DFT results

Within r2SCAN meta-GGA, CdTe2Zn (space group No. 26) (+4.5% shear strain between [100] and [001]) is found to have a computed E_gap of 1.35 eV.
AlCHf2 (space group No. 166) was studied in DFT (PBEsol) (remark: doubtful), where its intraband plasma frequency ω_p (E ∥ c) equals 2.236 eV.
Within PET-OMAD-S+D3(BJ) (machine-learned potential), Hg3Te5Zn2 (space group No. 119) (remark: without LO-TO splitting) is found to have a highest Γ-point phonon frequency of 191 cm^-1.
Within vdW-DF3-opt2, C2Ge7Si3 (space group No. 156) is found to have an average volume per atom of 18.5 Å³/atom.
Within rev-vdW-DF2, L12 Ag3Au (space group No. 221) is found to have an average volume per atom of 17.5 Å³/atom.
Within r2SCAN meta-GGA, AsCsSTe (space group No. 160) is found to have an average volume per atom of 30.8 Å³/atom.
Within r2SCAN meta-GGA, NiLi7 (space group Fm-3m) (on the lattice of NiAg7) is found to have a D(E) averaged from about 0.2 eV below to about 0.2 eV above E_F of 0.399 states/eV per atom and a maximum local spin moment of 0.134 Bohr magnetons.
Ag4Cl5Li (space group No. 87) was studied in HSE06 hybrid DFT, where its computed minimum direct band gap equals 3.523 eV and its hole effective mass (harmonic mean over directions) equals 1.093 m_e.
Within WC, BaAuGe3 (space group I4mm) (remark: doubtful: it includes the strain energy of another functional's geometry) is found to have a formation energy from the elements of -0.52 eV/atom.
Within DFT (PBEsol), Cu2In4Ni (space group No. 166) (+2% biaxial strain in the (0001) plane) is found to have a D(E) averaged from about 0.2 eV below to about 0.2 eV above E_F of 0.434 states/eV per atom and a half-trace of the in-plane stress tensor (compression negative) of 1.878 GPa.
Cl2I4K2Sn (space group No. 12) was studied in PBE0, where its average volume per atom equals 39.3 Å³/atom.
CuKS (space group No. 187) was studied in DFT (PBEsol), where its hole effective mass (harmonic mean over directions) equals 0.398 m_e, its VRH shear modulus G equals 29.06 GPa, its aggregate Young's modulus Y (VRH) equals 72.60 GPa, its elastic stiffness coefficient c11 equals 125.4 GPa and its elastic stiffness coefficient c12 equals 46.86 GPa.
Within DD-RSH-CAM, Cl6KPb2Tl (space group No. 146) is found to have a computed E_gap of 4.95 eV.
Within EAM (force field), TiPdAg2 (space group Pmmn) is found to have a VRH shear modulus G of 34.52 GPa, an aggregate Young's modulus Y (VRH) of 95.07 GPa, a polycrystalline Poisson's ratio ν (Hill average) of 0.377, a polycrystalline longitudinal sound velocity of 4.371 km/s, a transverse wave speed c_T in a polycrystalline solid of 1.943 km/s and a Debye temperature from elastic wave velocities of 254.9 K.
Within GFN1-xTB (tight binding), C2N2Ti3V (space group No. 123) is found to have an average volume per atom of 8.9 Å³/atom.
Within HSE06 hybrid DFT, BaWSe4 (space group I41/amd) (-2% biaxial strain in the (001) plane) is found to have a computed E_gap of 1.61 eV.
Lu2Ga2SiGe3O14 (space group C2/m) was studied in DFT (PBEsol) (remark: doubtful: the cell and its end members may not have kept one structure), where its ΔE_mix vs. R-3m Lu4SiGe3O14 and R-3m Ga4SiGe3O14 equals -1.313 meV atom⁻¹.
Within MS0, Sc2Sn (space group No. 194) is found to have an average volume per atom of 22.7 Å³/atom.
GeHfO6Sn (space group No. 149) was studied in revPBE0, where its computed minimum direct band gap equals 4.257 eV, its VRH shear modulus G equals 108.7 GPa, its aggregate Young's modulus Y (VRH) equals 278.3 GPa, its elastic stiffness coefficient c11 equals 380.3 GPa, its elastic stiffness coefficient c12 equals 162.4 GPa and its elastic stiffness coefficient c13 equals 141.2 GPa.
Within HSE06 hybrid DFT, MoAgNi2 (space group Pmm2) (on the lattice of MoRuNi2) is found to have a computed E_gap of 0.00 eV.
AgAlGa2La (space group No. 44) was studied in SevenNet-l3i5 (machine-learned potential), where its formation energy from the elements equals -0.51 eV/atom.
C3Si2Sn3 (space group No. 156) was studied in MACE-MPA-0 (machine-learned potential), where its VRH shear modulus G equals 29.00 GPa, its aggregate Young's modulus Y (VRH) equals 79.67 GPa, its elastic stiffness coefficient c11 equals 135.7 GPa, its elastic stiffness coefficient c12 equals 71.25 GPa, its elastic stiffness coefficient c13 equals 99.35 GPa and its elastic stiffness coefficient c33 equals 153.3 GPa.
S2Se2SnW (space group No. 164) was studied in vdW-DF2, where its D(E) averaged from about 0.2 eV below to about 0.2 eV above E_F equals 0.366 states/eV per atom, its VRH shear modulus G equals 19.34 GPa, its aggregate Young's modulus Y (VRH) equals 49.00 GPa, its elastic stiffness coefficient c11 equals 101.6 GPa, its elastic stiffness coefficient c12 equals 29.16 GPa and its elastic stiffness coefficient c13 equals 16.06 GPa.
Hf3Pd2Si4Ta (space group No. 8) was studied in DFT (PBEsol), where its average volume per atom equals 15.9 Å³/atom.
CsGeSb (space group No. 156) was studied in PET-MAD-S 1.6+D3(BJ) (machine-learned potential), where its minimum optical phonon frequency ω_min at the Γ point (imaginary modes negative) equals 61.08 cm^-1.
AsNbZr (space group No. 139) was studied in AM05, where its D(E) averaged from about 0.2 eV below to about 0.2 eV above E_F equals 0.547 states/eV per atom.
Within HSE06 hybrid DFT, HgLi2S2 (space group No. 139) is found to have a volumetric mass density of 4.459 g/cc, a ⟨d_NN⟩ of 2.421 Å, a cell length a of 3.702 Å, a cell parameter along the c axis of 15.14 Å and a mean distance between the lithium site and the 5 closest atoms of 2.630 Å.
LiScAuAl (space group F-43m) was studied in HSE06 hybrid DFT, where its average volume per atom equals 16.4 Å³/atom.
Within HSE06 hybrid DFT, Cu2FePt (space group No. 99) (remark: without LO-TO splitting) is found to have a highest Γ-point phonon frequency of 242 cm^-1.
Li2InAlS4 (space group I-4) was studied in DFT (PBEsol), where its electron effective mass equals 0.35 m_e.
Cd2Pb2SeTe3 (space group No. 160) was studied in PBEsol0+SOC, where its computed E_gap equals 1.51 eV.
Li4NCl (space group R-3m) (+1% biaxial strain in the (0001) plane) was studied in DFT (PBEsol), where its cell length a equals 3.648 Å, its cell parameter along the c axis equals 19.54 Å, its volumetric mass density equals 1.708 g/cc, its ⟨d_NN⟩ equals 2.074 Å, its shortest center-to-vertex distance in the N coordination polyhedron equals 1.899 Å and its distance from nitrogen to the furthest atom in its first coordination sphere equals 2.119 Å. Experimentally, unstrained Li4NCl (R-3m) has a = 3.661, c = 19.743 Å (powder X-ray diffraction).